DFT results

When hydrogen bromide phase III is calculated with HSE06@PBE, the theoretical direct band gap is 5.859 eV.
We ran HSE06@PBE on Cd4SeTe3 (space group Cm) (+2.4% biaxial strain in the (100) plane, other dimensions held) and found that its theoretical direct band gap is 1.052 eV.
We ran PBE on BeSc2P2Se (space group #187) and found that its theoretical direct band gap is 1.317 eV.
We ran HSE06@PBE on a sheet of GaS (on the lattice of GaSe) and found that its theoretical direct band gap is 2.401 eV.
When a sheet of TiSe2 (on the lattice of SnSe2) is calculated with HSE06, the theoretical direct band gap is 1.073 eV.
We ran LDA on a 2D sheet of As6SSe4Te4 and found that its theoretical direct band gap is 0.974 eV.
We ran HSE06@PBE on ordered Sn0.375Ge0.625Se0.875Te0.125 (space group #6) and found that its theoretical direct band gap is 1.064 eV.
When a 2D sheet of ordered W0.5Mo0.5S2 (in-plane uniaxial ε = +2%, ⊥ shortest lattice translation, other dimensions kept constant) is calculated with MS2, the theoretical direct band gap is 1.605 eV.
We ran HSE06@PBE on CdZn2O3 (space group #36) ((001)-plane biaxial strain: -2%) and found that its theoretical direct band gap is 1.730 eV.
When scandium(III) oxide (space group #167) is calculated with HSE06, the theoretical direct band gap is 6.225 eV. When Sc2O3 (cubic, Ia-3) is measured, the band gap is 6.0 eV.
When Mg5Zn2O7 (space group #166) (under uniaxial strain of +4.5% in the [11-20] direction, other dimensions fixed) is calculated with PBEsol, the theoretical direct band gap is 2.669 eV.
When O3-sodium cobalt oxide (space group #166) is calculated with HSE06, the theoretical direct band gap is 4.220 eV.
When SnWO5 (space group #31) is calculated with HSE06@PBE, the theoretical direct band gap is 3.043 eV.
When YSc4InN6 (space group Cm) (+3.6% shear strain between [010] and [001]) is calculated with HSE06, the theoretical direct band gap is 1.903 eV.
We ran r²SCAN on perovskite barium metastannate and found that its theoretical direct band gap is 1.895 eV. Experimentally, it has a smallest direct gap of 3.57 eV (cubic perovskite, single crystal, 300 K, STEM-EELS).
We ran HSE06@PBE on Sr2OCl2 (space group #65) and found that its theoretical direct band gap is 5.444 eV.